DFT results

Within mBJ, Ruddlesden–Popper Mn2Ca3O7 (#36) (uniaxial [001] strain of +3%, laterally clamped) is found to have a maximum spin magnetic moment on a single atom of 2.509 μ_B.
CrRhSr3O6 (#167) was studied in DFT (r2SCAN), where its maximum spin magnetic moment on a single atom equals 2.880 μ_B.
VSr2Na3O6 (#70) was studied in DFT (r2SCAN), where its maximum spin magnetic moment on a single atom equals 0.000 μ_B.
Within DFT-PBE, FeCa2SbO6 (#11) (under biaxial strain of +4.5% in the (100) plane, other dimensions fixed) (remark: not the ground state) is found to have a maximum spin magnetic moment on a single atom of 3.956 μ_B, a strain-induced change in total energy of 42.79 meV/atom and an average in-plane normal stress (+ tensile, − compressive) of 12.00 GPa.
Within DFT (r2SCAN), CdZnCrO4 (P4322) is found to have a maximum spin magnetic moment on a single atom of 2.230 μ_B.
Within DFT-PBE, NaCrTe2 (R-3m) is found to have a maximum spin magnetic moment on a single atom of 3.093 μ_B.
Within DFT-PBE, Fe9Y4Ge5 (#160) is found to have a maximum spin magnetic moment on a single atom of 1.880 μ_B.
Within DFT (r2SCAN), VCdLiF6 (#163) is found to have a maximum spin magnetic moment on a single atom of 1.850 μ_B.
Within BLYP, Na2VF6 (C2/m) is found to have a maximum spin magnetic moment on a single atom of 0.781 μ_B.
Within hybrid DFT (HSE06), SnVS4 (#156) (+1% isotropic strain within the (0001) plane) is found to have a maximum spin magnetic moment on a single atom of 1.299 μ_B.
MnP-type FeAs (under biaxial strain of +1.5% in the (100) plane, other dimensions fixed) was studied in LAK, where its maximum spin magnetic moment on a single atom equals 2.056 μ_B. Measurements on unstrained FeAs (MnP type, Pnma) find an ordered moment of 0.51 μB (for Fe, double-helix order).
ZrMn5La3O14 (#150) was studied in PBE+U, where its maximum spin magnetic moment on a single atom equals 4.250 μ_B.
WRuO5 (#123) was studied in hybrid DFT (HSE06), where its maximum spin magnetic moment on a single atom equals 0.577 μ_B.
Mn4Ir2O9 (#165) was studied in DFT (r2SCAN), where its maximum spin magnetic moment on a single atom equals 4.210 μ_B.
NiCdF4 (#140) was studied in DFT (r2SCAN), where its maximum spin magnetic moment on a single atom equals 1.770 μ_B.
VHfO4 (#4) was studied in DFT (r2SCAN), where its maximum spin magnetic moment on a single atom equals 1.021 μ_B.
Within DFT (r2SCAN), VLi3Rb2O4 (#72) is found to have a maximum spin magnetic moment on a single atom of 1.750 μ_B.
Within rSCAN, Bi2FeAlO6 (R3) is found to have a maximum spin magnetic moment on a single atom of 4.092 μ_B.
Y2Mn3Ge5 (Ibam) was studied in DFT-PBE, where its maximum spin magnetic moment on a single atom equals 2.080 μ_B.
Within DFT-PBE, LiLu4Mn3Sn4 (Cm) is found to have a maximum spin magnetic moment on a single atom of 3.410 μ_B.
A 2D slab of Ni2CdBr6 was studied in hybrid DFT (HSE06), where its maximum spin magnetic moment on a single atom equals 1.578 μ_B.
IrMnLiO4 (#74) was studied in DFT (r2SCAN), where its maximum spin magnetic moment on a single atom equals 3.810 μ_B.
Within rev-vdW-DF2, FeZnSe2 (#115) (-2% [001] uniaxial strain) is found to have a maximum spin magnetic moment on a single atom of 2.838 μ_B, a strain-induced change in total energy of 0.623 meV/atom and a σ_uniaxial (tensile > 0) of -0.454 GPa.
BaSrNiWO6 (F-43m) was studied in PBEsol+U, where its maximum spin magnetic moment on a single atom equals 1.715 μ_B.
Within rev-vdW-DF2, NbFeSn2O6 (#25) (uniaxial [010] strain of +1.6%, laterally clamped) is found to have a maximum spin magnetic moment on a single atom of 3.880 μ_B, a strain-induced change in total energy of 1.426 meV/atom and a σ_uniaxial (tensile > 0) of 2.429 GPa.
CrAgS2 (#160) (uniaxial [0001] strain of +2%, laterally clamped) was studied in DFT (r2SCAN), where its maximum spin magnetic moment on a single atom equals 3.049 μ_B, its strain-induced change in total energy equals 3.782 meV/atom and its σ_uniaxial (tensile > 0) equals 3.343 GPa. As measured, CrAgS2 (R3m) has an ordered moment of 2.66 μB (for Cr, at 1.5 K, by neutron diffraction, on a powder).
HgVLu (#42) (under biaxial strain of -3% in the (010) plane, other dimensions fixed) was studied in vdW-DF-cx, where its maximum spin magnetic moment on a single atom equals 2.589 μ_B.
Sr4MnSn3O12 (P4/mmm) was studied in PBE+U, where its maximum spin magnetic moment on a single atom equals 3.480 μ_B.
MnMgSeTe (#6) (+2% [001] uniaxial strain) was studied in DFT-PBE, where its maximum spin magnetic moment on a single atom equals 4.627 μ_B.
NbTiSn2O6 (#123) was studied in DFT (LDA) (remark: doubtful), where its maximum spin magnetic moment on a single atom equals 0.000 μ_B.
Ti2BaEuO6 (#123) was studied in DFT-PBEsol, where its maximum spin magnetic moment on a single atom equals 6.438 μ_B.
CuVI2F (#12) (external pressure of 6 GPa) was studied in WC (remark: doubtful: differences from other cells or methods may come from unequal k-meshes, smearings or other settings), where its maximum spin magnetic moment on a single atom equals 2.377 μ_B.